Computed values

Within vdW-DF-C09, VMoIr10 (Imm2, #44) is found to have an average DOS within approximately ±0.4 eV of the Fermi level of 0.854 states/eV per atom.
ordered W0.625Mo0.375(10-10) (R32, #155) (8.2-Å-thick slab) was studied in GGA-PBEsol, where its work function equals 4.52 eV.
The (110) surface of Heusler Ni2MnSn (Fm-3m) (6.3 Å film) was studied in GGA-PBEsol, where its work function equals 4.59 eV.
The (010) surface of H2PbAlO2F3 (P-1) (11.6 Å film) was studied in HSE12+SOC (remark: doubtful: it includes the strain energy of another functional's geometry), where its surface formation energy equals 0.46 J m⁻².
InAl4N2P3 (Cm, #8) was studied in GGA-PBEsol, where its mean atomic volume equals 17.2 Å3/atom.
Within HSE, a neutral In vacancy (site 4 of 7) in In7As5Sb2 (Cm) (42-atom cell) is found to have a calculated electronic gap between occupied and empty levels of 0.000 eV.
Within GGA-PBEsol, Ag2GeS3(100) (Imm2, #44) (3.8-Å-thick slab) is found to have a valence band maximum below the vacuum level of 5.43 eV.
ScNi2Ge2 (I4/mmm, #139) was studied in HSE, where its average DOS within approximately ±0.2 eV of the Fermi level equals 0.476 states/eV per atom.
HfSn3O8 (P2, #3) was studied in HSE (remark: doubtful), where its hole effective mass mh* harmonically averaged over directions equals 2.294 m0.
K3TaNb2O9 (Pm, #6) was studied in M06-SX, where its calculated width of the largest electronic gap close to EF equals 3.955 eV and its calculated electronic gap between occupied and empty levels equals 3.955 eV.
Within r2SCAN+D3(BJ), ScPdIn2(110) (C2/m, #12) (9.0-Å-thick slab) is found to have a work function of 4.00 eV.
Sr substituting for Mg in geikielite (MgTiO3) (R-3) (1 in 14) was studied in r²SCAN (remark: doubtful: two programs disagree under PBEsol), where its substitution energy E_sub equals 0.69 eV.
Within SOGGA, the point defect Al_Au^0 in Sr2Au2Al (Fdd2, #43) (supercell size: 30 atoms) is found to have an average DOS within approximately ±0.4 eV of the Fermi level of 0.575 states/eV per atom.
LaAuO3 (P21/m, #11) was studied in HSE, where its cell parameter a equals 3.980 Å, its lattice constant b equals 6.586 Å, its c equals 6.182 Å, its crystallographic density Dx equals 8.116 g cm⁻³, its average nearest-neighbour interatomic distance equals 2.071 Å and its conventional-cell β equals 104.2 deg.
The point defect Pt_Fe in Ti3MnFe2 (P4/mmm, #123) (Pt doping level: 12.5%) was studied in GGA-PBEsol, where its cell parameter a equals 2.940 Å, its c equals 8.843 Å, its average distance from the dopant site to its 8 nearest neighbors equals 2.617 Å and its volume change per atom equals 1.925 %.
Within DD-RSH-CAM, a neutral Cu interstitial in LaNbO4 (P2/c) (24-atom cell) (remark: doubtful: a missing or small moment may come from starting with too little spin, or none) is found to have a calculated width of the largest electronic gap close to EF of 3.657 eV, a calculated electronic gap between occupied and empty levels of 0.000 eV, a total magnetization of the cell of 0.000 μ_B and a largest on-site spin moment of 0.000 μ_B. When undoped LaNbO4 (monoclinic fergusonite, C2/c) is measured, the band gap is 4.35 eV (powder, UV-vis diffuse reflectance).
Hf2Zr4FeSn2 (Amm2, #38) was studied in PET-OMat-S (machine-learned potential), where its E_f equals -0.38 eV/atom.
Mg2Au2Ag3(001) (C2/m, #12) (12.9-Å-thick slab) was studied in OFR2, where its work function equals 4.08 eV.
Within HSE, RbCoBiCl6(11-20) (P312, #149) (13.4-Å-thick slab) is found to have an electron affinity of 3.43 eV.
Within r²SCAN, Mn2Fe2Co (Fmmm, #69) (remark: doubtful: it relaxed to a cell whose proportions differ from the given one's by over 8%) is found to have a frequency of the lowest Γ-point optical mode (negative values denote imaginary frequencies) of 23.99 cm-1.
Within TASK, the point defect Co_Nb^0 in ordered Ta0.5Nb0.5Co2 (P-6m2, #187) (supercell size: 36 atoms) is found to have an average DOS within approximately ±0.4 eV of the Fermi level of 1.038 states/eV per atom, an electron spin polarization in an energy window around EF of -34.66 %, a total magnetization of the cell of 48 μ_B and a largest on-site spin moment of 1.843 μ_B.
Within GGA-PBEsol, La4Ag6CuNi (Fmm2, #42) (remark: doubtful: the cell and its end members may not have kept one structure) is found to have an excess enthalpy over a mechanical mixture of Pmm2 La2Ag3Cu and Pmm2 La2Ag3Ni of -0.647 meV per atom.
Within GGA-PBEsol, HfZrNb2Si2(100) (I4mm, #107) (5.7-Å-thick slab) is found to have a work function of 4.00 eV.
Within optB86b-vdW, an atomically thin sheet of ordered NiSe0.5S1.5 is found to have a valence band maximum below the vacuum level of 5.51 eV.
Within optPBE-vdW, Fe4Co3 (I4/mmm) is found to have an average DOS within approximately ±0.2 eV of the Fermi level of 0.780 states/eV per atom, an electron spin polarization in an energy window around EF of -64.48 % and a largest on-site spin moment of 2.710 μ_B.
The point defect H_i^0 in Sr3Al2SnO9 (P-3m1, #164) (pure-element reservoirs, 45-atom supercell) was studied in r²SCAN, where its ΔEf equals -1.66 eV.
ordered Zr0.8Ti0.2C(110) (I4/mmm, #139) (9.2-Å-thick slab) was studied in GGA-PBEsol, where its surface formation energy equals 1.76 J m⁻².
Sc6S5(110) (C2/m, #12) (5.2-Å-thick slab) was studied in HSE, where its work function equals 2.91 eV.
Within HISS, the point defect Sc_Y in wakefieldite (yttrium orthovanadate) (sublattice concentration 1/6) is found to have a calculated width of the largest electronic gap close to EF of 5.240 eV and a calculated electronic gap between occupied and empty levels of 5.240 eV. As measured, undoped YVO4 (I41/amd) has a band gap of 3.8 eV.
The point defect Cu_Ag in Y5Rh2Ag (Fmmm, #69) (sublattice concentration 1/4) was studied in GGA-PBEsol, where its substitution energy E_sub equals 0.54 eV.
LaB2C2 (P4/mbm) was studied in PBEsol+D3(BJ) (remark: doubtful: it includes the strain energy of another functional's geometry), where its E_f equals -0.47 eV/atom.
The point defect Au_Mg in CaMgAg4 (F-43m, #216) (sublattice concentration 1/4) was studied in r2SCAN+D3(BJ), where its average DOS within approximately ±0.4 eV of the Fermi level equals 0.435 states/eV per atom.